Formula; Space group; System; lab value; Method; Result
cubic PbZrO3; Pm-3m; -; a = 4.16 Å (cubic perovskite, paraelectric, 523 K), density 7.9826 g/cm³ (cubic perovskite, 520 K, X-ray density from lattice constant); DFT-PBE; "a-axis length 4.187 Å; crystallographic density Dx 7.835 g/cc; average nearest-neighbor distance 2.267 Å; minimum first-shell coordination distance d_min of Pb 2.961 Å; maximum first-shell Pb–neighbour separation r_max 2.961 Å"
Li2N2S3O3; C2, #5; +2% strain applied along the [100] axis; -; DFT (LDA); "a-axis length 9.392 Å; cell length b 5.094 Å; lattice constant c 6.211 Å; crystallographic density Dx 2.431 g/cc; average nearest-neighbor distance 1.529 Å; minimum first-shell coordination distance d_min of Li 1.986 Å"
HfZrN2Br2; -; sheet; -; DFT (LDA); "a-axis length 3.570 Å; average nearest-neighbor distance 2.348 Å; thickness between the outermost atoms 6.452 Å; minimum first-shell coordination distance d_min of Br 2.830 Å; maximum first-shell Br–neighbour separation r_max 3.152 Å"
Zn3P2O8; C2/c, #15; +2.4% strain applied along the [010] axis; "Zn3P2O8 (C2/c): a = 8.14, b = 5.63, c = 15.04 Å (on the paper's own axes); unstrained Zn3P2O8 (monoclinic, C2/c): density 3.83 g/cm³"; DFT-PBE; "a-axis length 8.276 Å; cell length b 5.799 Å; lattice constant c 15.42 Å; crystallographic density Dx 3.574 g/cc; average nearest-neighbor distance 1.638 Å; minimum first-shell coordination distance d_min of Zn 1.923 Å"